{"compound": "NaTiSe₄", "space_group": "P2₁/c", "method": "DFT-HSE06", "lattice parameter a [Å]": 13.05, "lattice parameter b [Å]": 7.393, "cell length c [Å]": 13.09, "volumetric mass density [g/cm3]": 4.240, "⟨d_NN⟩ [Å]": 2.479, "conventional unit-cell parameter β [degrees]": 106.5}
{"compound": "ZrIrAs", "space_group": "P4/nmm", "method": "HISS", "calculated E_gap [eV]": 0.0}
{"compound": "InB6N4P3", "space_group": "Imm2", "method": "DFT-PBEsol", "N(E) within ~0.4 eV of E_F [states/eV per atom]": 0.086}
{"compound": "La₆CoSn₂", "space_group": "P-62m", "system": "-1.5% (0001) biaxial strain", "method": "DFT-r2SCAN", "lattice parameter a [Å]": 8.337, "cell length c [Å]": 4.551, "volumetric mass density [g/cm3]": 6.849, "⟨d_NN⟩ [Å]": 3.168, "minimum first-shell coordination distance d_min of Co [Å]": 2.923, "longest Co–neighbour distance in the first coordination sphere [Å]": 2.923}
{"compound": "TiZr₂S₅Se", "space_group": "Cm", "method": "r2SCAN+D3(BJ)", "median energy of optical excitations [eV]": 3.232}
{"compound": "CoCu₄In₃", "space_group": "P3m1", "method": "DFT-PBEsol", "calculated E_gap [eV]": 0.0}
{"compound": "Pd₇Cu₂", "space_group": "C2/m", "method": "WC", "calculated E_gap [eV]": 0.0}
{"compound": "EuCo4As3", "space_group": "P4/mmm", "method": "MACE-MPA-0 (machine-learned potential)", "E_f [eV per atom]": -0.4}
{"compound": "C₁₃H₁₁Br₂N₂Sb", "space_group": "Cm", "system": "under 2 GPa pressure", "method": "DD-RSH-CAM", "calculated lowest direct band-gap energy E_dir [eV]": 4.125}
{"compound": "NbRh4Al5", "space_group": "P4/mmm", "method": "DFT-HSE06", "N(E) within ~0.2 eV of E_F [states/eV per atom]": 0.213}
{"compound": "La₂ScO₂", "space_group": "I4/mmm", "method": "DFT (LDA)", "remark": "doubtful: it relaxed to a cell whose proportions differ from the given one's by over 8%", "E_f [eV per atom]": -2.1}
{"compound": "Ti4FeAu3", "space_group": "P4/mmm", "system": "-0.75% biaxial strain in the (110) plane", "method": "DFT-PBEsol", "calculated E_gap [eV]": 0.0}
{"compound": "Ti₄CoCu₈Al₃", "space_group": "P4/mmm", "system": "-1.6% (001) biaxial strain", "method": "DFT-HSE06", "remark": "doubtful: the cells may be in different spin or electronic states, so their differences needn't come from the stated change", "net magnetic moment μ [μB per atom]": 0.4}
{"compound": "Cs₂US₄", "space_group": "I4/mmm", "method": "DFT-HSE06", "calculated lowest direct band-gap energy E_dir [eV]": 1.515, "m_h* (harmonic average over directions) [m0]": 0.482, "G_VRH [GPa]": 12.44, "Hill-averaged Young's modulus [GPa]": 32.06, "C11 [GPa]": 85.34, "C12 [GPa]": 10.89}
{"compound": "AuI", "space_group": "Cmcm", "method": "HSE06+BSE", "real part of the complex refractive index at 589 nm with excitonic effects": 2.772}
{"compound": "Cs₄PtO₄", "space_group": "C2/m", "system": "+1.5% (001) biaxial strain", "method": "DFT-PBEsol", "atomic volume [Å³/atom]": 24}
{"compound": "Zr₃GeP", "space_group": "Cmcm", "method": "DFT-PBEsol", "Debye temperature Θ_D from the average sound velocity [K]": 327.2}
{"compound": "C₆H₄F₈N₂O₆", "space_group": "P-1", "system": "under 0.5 GPa pressure", "method": "HISS", "remark": "doubtful", "m_h* (harmonic average over directions) [m0]": 5.271}
{"compound": "LiBi4Nb3O14", "space_group": "C2/c", "method": "r2SCAN+D3(BJ)", "calculated E_gap [eV]": 3.1, "lab value": "band gap 3.0 eV (UV-visible spectra)"}
{"compound": "Na₂TeO₄", "space_group": "I4/mmm", "method": "DFT-r2SCAN", "electron effective mass [m0]": 0.51}
{"compound": "ScIn₃AlN₅", "space_group": "Imm2", "system": "+3% (001) biaxial strain", "method": "vdW-DF-cx", "calculated lowest direct band-gap energy E_dir [eV]": 0.651}
{"compound": "Ti₃GaC", "space_group": "Pm-3m", "method": "MS-B86bl", "atomic volume [Å³/atom]": 14}
{"compound": "stannite Cu₂ZnGeSe₄", "method": "DFT (LDA)", "remark": "doubtful: it includes the strain energy of another functional's geometry", "E_f [eV per atom]": -0.3}
{"compound": "In₃GaTeS₃", "space_group": "Pm", "system": "+1% (001) biaxial strain", "method": "r2SCANh", "calculated E_gap [eV]": 1.9}
{"compound": "cubic KTaO₃", "system": "under +0.75% shear between [110] and [001]", "method": "DFT-r2SCAN", "E_strain [meV atom⁻¹]": 0.233, "shear stress [GPa]": 0.805}
{"compound": "Cr₃Al₂B₂", "space_group": "Cmmm", "method": "DFT-r2SCAN", "remark": "not the ground state", "E_f [eV per atom]": -0.3}
{"compound": "Ti3MoCo2Si3", "space_group": "Amm2", "system": "+2% biaxial strain in the (001) plane", "method": "DFT-HSE06", "atomic volume [Å³/atom]": 14}
{"compound": "Lu₂IrCo", "space_group": "P4/mmm", "system": "under 2.5 GPa pressure", "method": "DFT-r2SCAN", "atomic volume [Å³/atom]": 18}
{"compound": "CrMn₂Br₆", "space_group": "C2/m", "method": "PBEsol+DMFT", "long-time d-shell moment in the paramagnet (maximum over sites) [Bohr magnetons]": 4.869, "largest instantaneous d-shell magnetic moment [Bohr magnetons]": 4.882}
{"compound": "NbRu₃O₈", "space_group": "C2/m", "system": "+2% (001) biaxial strain", "method": "DFT-PBEsol", "calculated E_gap [eV]": 0.0}
{"compound": "CsLi₂Br₃", "space_group": "P-4m2", "method": "AM05", "remark": "without LO-TO splitting", "top zone-centre optical mode [cm-1]": 368}
{"compound": "Ta₂Zn", "space_group": "Fmmm", "system": "+2% strain along [010], no Poisson relaxation", "method": "DFT-PBEsol", "power reflection coefficient at 589 nm [%]": 54.05, "real part of the complex refractive index at 589 nm": 3.111, "k at 589 nm": 3.190, "real part of the complex refractive index at 193 nm": 1.463, "k at 193 nm": 2.552}